Calculated properties

PBE0+D3(BJ)-ATM predicts that wurtzite GaSb (space group P63mc) has a computed VBM–CBM gap of 1.47 eV. As measured, GaSb (P63mc) has a band gap of 0.84 eV (nanostructure, monochromated valence EELS onset). SCAN gives ScAlN2(11-20) (space group #166) (7.6 Å thick film) (remark: doubtful: it includes the strain energy of another functional's geometry) a surface energy of 2.90 J m⁻². GGA-PBE gives nickel monosilicide(010) (space group #59) (4.9 Å thick film) a DOS near EF (about ±0.2 eV) of 0.535 states/eV per atom. PET-MAD-S 1.6 (machine-learned potential) gives Cs substituting for K in KIn4 (space group I4/mmm) (1 in 5) a substitution energy of 0.17 eV. LDA (VWN) gives a sheet of Janus SnSSe (space group P3m1) (1 layer) (remark: doubtful: it includes the strain energy of another functional's geometry) a cleavage energy Ecl of 0.20 J m⁻². PET-MAD-S 1.6 (machine-learned potential) gives Zn5Se2Te3(11-20) (space group #160) (6.4 Å thick film) a surface energy of 0.38 J m⁻². LDA gives a sheet of SnZnSe2 (space group #160) (1 monolayer) (remark: doubtful) an EA of 5.13 eV. GGA-PBE predicts that TaNbN2 (space group Pm) has a DOS near EF (about ±0.4 eV) of 0.128 states/eV per atom. MACE-MPA-0 (machine-learned potential) gives HZO(010) (space group #65) (10.4 Å thick film) a surface energy of 0.92 J m⁻². PBE+D3(BJ) predicts that dicopper tin trisulfide(010) (space group #9) (17.1 Å thick film) has an ionization potential (IP) of 4.95 eV. Experimentally, Cu2SnS3 (Cc) has an ionisation energy of 5.18 eV (powder, photoemission yield spectroscopy). GGA-PBE gives Ta substituting for Nb in WC-type NbN (space group P-6m2) (25% Ta) a DOS near EF (about ±0.4 eV) of 0.110 states/eV per atom. GGA-PBEsol gives HfSi3O8 (space group #5) a computed largest Eg near the Fermi energy of 5.197 eV and a computed E_LUMO − E_HOMO of 5.197 eV. optB88-vdW predicts that Mg6ZnCdS8 (space group #2) (remark: doubtful) has a hole effective mass mh* harmonically averaged over directions of 0.717 m₀. GGA-PBEsol gives a sheet of ZrSeTe (space group #156) (2 ML) a DOS near EF (about ±0.2 eV) of 0.261 states/eV per atom. GGA-PBE gives hcp lutetium(11-20) (5.3 Å thick film) an average nearest-neighbor distance ⟨dNN⟩ of 3.288 Å, a geometric slab thickness excluding atomic radii of 3.330 Å and a minimum atomic pair distance r_min of 3.288 Å. r²SCAN gives the point defect Pd_Cu in CaCuP (space group #194) (on 1 of 8 sublattice sites) a substitution energy of -0.51 eV. LDA gives VFeCoAl(110) (space group #216) (4.0 Å thick film) a work function Φ of 4.87 eV. GGA-PBEsol predicts that ZrNbC2(11-20) (space group #166) (8.0 Å thick film) has a DOS near EF (about ±0.2 eV) of 0.294 states/eV per atom. GGA-PBEsol predicts that MgPbSSe(11-20) (space group #160) (6.1 Å thick film) (remark: doubtful: it includes the strain energy of another functional's geometry) has a surface energy of 0.71 J m⁻². PBE+D3 predicts that the (11-20) surface of HgIn (space group R-3m) (9.3 Å film) (remark: doubtful: it includes the strain energy of another functional's geometry) has a surface energy of 0.51 J m⁻². LDA gives FeAl (space group Pm-3m) a DOS near EF (about ±0.2 eV) of 1.117 states/eV per atom, a Fermi-surface average of vF of 3.092 10⁵ m/s, a spin polarization near EF of -70.43 % and a max. atomic spin moment ms of 0.712 μ_B. In experiments on it, the ordered moment is 0 μB (for Fe). GGA-PBEsol predicts that a neutral H interstitial in InAl2Sb3 (space group I-4m2) (30-atom cell) has a total magnetic moment per cell of 0.935 μ_B and a max. atomic spin moment ms of 0.130 μ_B. LDA gives a (11-20) film of GaAlN2 (≈8 Å thick, Al → Sc substitution at the outermost Al sites) an ionization potential (IP) of 4.79 eV. GGA-PBEsol gives Al2NP(11-20) (space group #160) (6.9 Å thick film) a surface energy of 0.58 J m⁻².